MgAg$_2$HfTe$_4$ (I$\bar{4}$2m, #121) by r2SCAN -> mean electronic relative permittivity 7.174, long-wavelength refractive index (mean over directions) 2.678
rutile MgF2 (P42/mnm) by PBEsol -> mean electronic relative permittivity 2.040, long-wavelength refractive index (mean over directions) 1.428, birefringence (extraordinary less ordinary index) 0.013; vs expt.: electronic permittivity 1.91 (rutile), refractive index 1.38 (tetragonal, anisotropic), size of the birefringence 0.012 (single crystal, green light, optically positive)
CsKGaCl$_5$ (Imm2, #44) by BLYP -> mean electronic relative permittivity 2.324, long-wavelength refractive index (mean over directions) 1.524
CsCl2 (I4/mmm) by HLE16 -> mean electronic relative permittivity 2.664, long-wavelength refractive index (mean over directions) 1.632, birefringence (extraordinary less ordinary index) 0.659
NaPtPS$_2$O$_2$ (Ima2, #46) by EV93 -> mean electronic relative permittivity 3.489, long-wavelength refractive index (mean over directions) 1.868
orthorhombic magnesium silicon nitride (Pna2$_1$, #33) by AM05 -> mean electronic relative permittivity 4.339, long-wavelength refractive index (mean over directions) 2.083
LiIBr2 (C2/m, no. 12) by EV93 (remark: doubtful) -> mean electronic relative permittivity 4.529, long-wavelength refractive index (mean over directions) 2.128
strontium titanium trioxide (P2$_1$/m, #11) by HLE16 -> mean electronic relative permittivity 3.225, long-wavelength refractive index (mean over directions) 1.796; vs expt.: SrTiO3 (cubic perovskite, Pm-3m): electronic permittivity 5.1 (single crystal, ellipsometry); SrTiO3 (cubic, Pm-3m): refractive index 2.41 (298 K)
Ba$_2$Sr$_2$Bi$_2$O (I4/mmm, #139) by PBEsol (remark: doubtful) -> mean electronic relative permittivity 11.10, long-wavelength refractive index (mean over directions) 3.331
NaCaP (F$\bar{4}$3m, #216) by HLE16 -> mean electronic relative permittivity 4.843, long-wavelength refractive index (mean over directions) 2.201, birefringence (extraordinary less ordinary index) 0.000
K$_2$ZnCdSTe$_2$ (Cm, #8) by r2SCAN+D4 -> mean electronic relative permittivity 5.227, long-wavelength refractive index (mean over directions) 2.286
Rb$_2$K$_2$Na$_4$SeS$_3$ (I4mm, #107) by r2SCAN+D4 -> mean electronic relative permittivity 3.342, long-wavelength refractive index (mean over directions) 1.828, birefringence (extraordinary less ordinary index) 0.003
LiNaMoS$_4$ (I$\bar{4}$, #82) by PBEsol -> mean electronic relative permittivity 4.038, long-wavelength refractive index (mean over directions) 2.010
HfTiGe$_2$C$_4$ (P3m1, #156), using the HfTiSi$_2$C$_4$ cell parameters by PBEsol (remark: doubtful) -> mean electronic relative permittivity 13.22, long-wavelength refractive index (mean over directions) 3.636
CuBiO2 (C2/m) by PBEsol (remark: doubtful) -> mean electronic relative permittivity 6.922, long-wavelength refractive index (mean over directions) 2.631
BaCaZnS$_3$ (Cmcm, #63) by PBEsol -> mean electronic relative permittivity 5.490, long-wavelength refractive index (mean over directions) 2.343
strontium gallium sulfide (I422, #97) by PBEsol -> mean electronic relative permittivity 5.553, long-wavelength refractive index (mean over directions) 2.357, birefringence (extraordinary less ordinary index) 0.276
RaPbSeO6 (P312), on the lattice of RaPbTeO6 by LDA (remark: doubtful) -> mean electronic relative permittivity 4.369, long-wavelength refractive index (mean over directions) 2.090
NaAg$_2$ScCl$_6$ (R$\bar{3}$, #148) by r2SCAN+D3(BJ) -> mean electronic relative permittivity 3.443, long-wavelength refractive index (mean over directions) 1.855, birefringence (extraordinary less ordinary index) 0.009
zinc monoselenide (I4/m, #87) by r2SCAN+D3(BJ)-ATM -> mean electronic relative permittivity 5.421, long-wavelength refractive index (mean over directions) 2.328; vs expt.: ZnSe (F-43m): electronic permittivity 6.2, refractive index 2.44 (at 2300 nm)
Be$_2$C$_3$ (Pnnm, #58), +3.6% [010] uniaxial strain by AK13 -> mean electronic relative permittivity 6.741, long-wavelength refractive index (mean over directions) 2.596
HfThCl8 (I-4m2), +1.5% biaxial strain in the (110) plane by GAM -> mean electronic relative permittivity 3.923, long-wavelength refractive index (mean over directions) 1.981
Li$_2$CaMgBr$_4$Cl$_2$ (P1, #1) by EV93 -> mean electronic relative permittivity 3.022, long-wavelength refractive index (mean over directions) 1.738
NaBeP (P4/nmm, #129) by r2SCAN -> mean electronic relative permittivity 6.659, long-wavelength refractive index (mean over directions) 2.580